At the DFT-PBE level, CaTiO3 in Pm-3m (on the lattice of SrTiO3) (remark: without LO-TO splitting) shows a highest phonon wavenumber at q = 0 (without LO–TO splitting) of 513 cm⁻¹. According to DFT-PBE, beta-Mg3As2 has a crystal density of 3.425 g/cm³, a mean NN distance of 2.687 Å, a lattice parameter a of 4.296 Å, a c-axis lattice parameter of 6.759 Å and an average nearest-neighbor distance at the 7-coordinate As site of 2.778 Å. When it is measured, a = 4.264, c = 6.738 Å (La2O3 type). When Mg3As2 (cubic, Ia-3) is measured, the density is 3.148 g/cm³ (298 K). According to PET-OMat-S (machine-learned potential), Ta6GaAl in #200 has a B0 of 180 GPa. At the PBE+D3(BJ) level, Al2TeSe in #187 ([11-20]–[0001] shear strain: +3%) shows a directionally averaged hole effective mass (harmonic mean) of 0.325 m_0, a strain energy of 0.683 meV/atom and a τ of 0.265 GPa. According to DFT-PBE, Y2ZrO5 in #15 has a frequency of the lowest Γ-point optical mode (negative values denote imaginary frequencies) of 94.10 cm⁻¹. At the HSE03 level, Ba3Cd2As4 in #12 (remark: doubtful: the step to a band edge, which was taken from another method's bands, may not hold here) shows a computed electronic band gap of 0.00 eV. At the PBE+D3(BJ) level, PbSiP2 in #160 (at 2 GPa) (remark: doubtful: the k-mesh, or the interpolation on it, may be too coarse; without LO-TO splitting) shows a highest phonon wavenumber at q = 0 (without LO–TO splitting) of 550 cm⁻¹. At the DFT-PBEsol level, MgSnO2 in P4/nmm (remark: doubtful: it includes the strain energy of another functional's geometry) shows a configurational energy (Imma ordering taken as zero) of -35.64 meV/atom. According to RPBE, a 2D sheet of Hf3Zr2S10 (uniaxial strain εxx = +0.5%, x ∥ shortest lattice vector) (remark: doubtful) has a me* of 0.53 m_0. According to DFT-PBEsol, PtS in P42/mmc (-1.5% biaxial strain in the (100) plane) has a c-axis lattice parameter of 5.977 Å, a crystal density of 10.46 g/cm³, a mean NN distance of 2.288 Å, a shortest Pt nearest-neighbour distance of 2.284 Å, a largest Pt–ligand distance in the first coordination shell of 2.299 Å and an out-of-plane strain ε⊥ for the (100) orientation of 1.475 %. Experimentally, unstrained PtS (cooperite, P42/mmc) has a = 3.47, c = 6.11 Å (298 K, X-ray diffraction) and a density of 10.254 g/cm³ (X-ray). According to DFT-PBE, Co2RuNi in P-6m2 (remark: not the ground state) has a volume of 11.8 Å³ per atom. According to DFT-PBE, La2CoFeO6 in #123 has an enthalpy of formation of -2.31 eV atom⁻¹. At the DFT-PBEsol level, a 2D sheet of HfSeTe (isotropic in-plane strain of +2%) shows a mean NN distance of 2.733 Å, a thickness between the outermost atoms of 3.269 Å, a shortest Te nearest-neighbour distance of 2.886 Å and a largest Te–ligand distance in the first coordination shell of 2.886 Å. At the DFT-PBE level, NaLuTi2O6 in #38 (at 5 GPa) shows a lattice parameter a of 7.660 Å, a b of 5.385 Å, a c-axis lattice parameter of 5.526 Å, a crystal density of 5.678 g/cm³, a mean NN distance of 1.963 Å and a shortest Na nearest-neighbour distance of 2.489 Å. According to LAK, tetragonal BaTiO3 in P4mm (+3% biaxial strain in the (100) plane) has a volume of 14.0 Å³ per atom. When unstrained BaTiO3 (P4mm) is measured, the volume is 12.81 Å³/atom (298 K, diffraction). At the DFT-PBEsol level, PbSiGe2 in P3m1 (-1.6% biaxial strain in the (0001) plane) shows a volume of 25.8 Å³ per atom. At the MACE-MPA-0 (machine-learned potential) level, InAl3P2As2 in #25 (+0.8% axial strain in the [100] direction) shows a volume of 23.4 Å³ per atom. At the DFT-r2SCAN level, PtBi2 in P31m shows a density of states within about 0.4 eV of the Fermi energy of 0.403 states/eV per atom. According to DFT-PBE, LiFeF4 in I41/amd (at 2.5 GPa) (remark: not the ground state; doubtful) has a directionally averaged hole effective mass (harmonic mean) of 2.571 m_0. At the DFT-r2SCAN level, Pb2TiSnO6 in Pmm2 shows a computed electronic band gap of 2.74 eV. According to DFT-PBEsol, LiCu4BiO4 in #5 (remark: doubtful) has a static dielectric constant κ of 13.8. At the GFN1-xTB (tight binding) level, HfZr3Se8 in #164 (biaxial ε∥ = +0.8%, (0001) plane) (remark: doubtful: it relaxed to a cell whose proportions differ from the given one's by over 8%) shows a volume of 25.0 Å³ per atom. According to DFT-PBE, WMo6C7 in #187 (at 4 GPa) has a volume of 10.3 Å³ per atom. According to DFT-PBEsol, Be3ZnO3Se in #6 has a computed electronic band gap of 0.32 eV. According to DFT-PBEsol, Hf4ZnSn in #12 has a density of states within about 0.2 eV of the Fermi energy of 0.461 states/eV per atom. At the DFT-PBEsol level, Li2Cu2NCl in #71 (biaxial ε∥ = +1.5%, (010) plane) shows a volume of 16.2 Å³ per atom. According to DFT-PBE, InS in #225 has a volume of 23.0 Å³ per atom. In experiments on InS (Pnnm), the volume is 23.29 Å³/atom (diffraction). At the DFT-r2SCAN level, Li2PbGeS4 in #113 shows a density of states within about 0.4 eV of the Fermi energy of 0.201 states/eV per atom and a configurational energy (I-42m ordering taken as zero) of 295.2 meV/atom. According to DFT-PBEsol, Na3SbAs2Br2 in #42 (remark: doubtful) has a density of states within about 0.2 eV of the Fermi energy of 0.376 states/eV per atom. According to DFT-PBE, Zr2NiZnGe2 in Immm (-1.6% biaxial strain in the (010) plane) has a volume of 16.4 Å³ per atom. At the DFT-PBE level, pyrite-type MgF2 (at 20 GPa) (remark: doubtful) shows a directionally averaged hole effective mass (harmonic mean) of 2.560 m_0. At the r²SCAN+rVV10 level, GeO in #129 (remark: doubtful: the cell is unstable against strain in DFT) shows an elastic tensor component C11 of 136.9 GPa, an elastic tensor component C12 of 149.3 GPa, an elastic tensor component C13 of 13.94 GPa, an elastic tensor component C33 of 67.41 GPa and an elastic tensor component C44 of 37.02 GPa.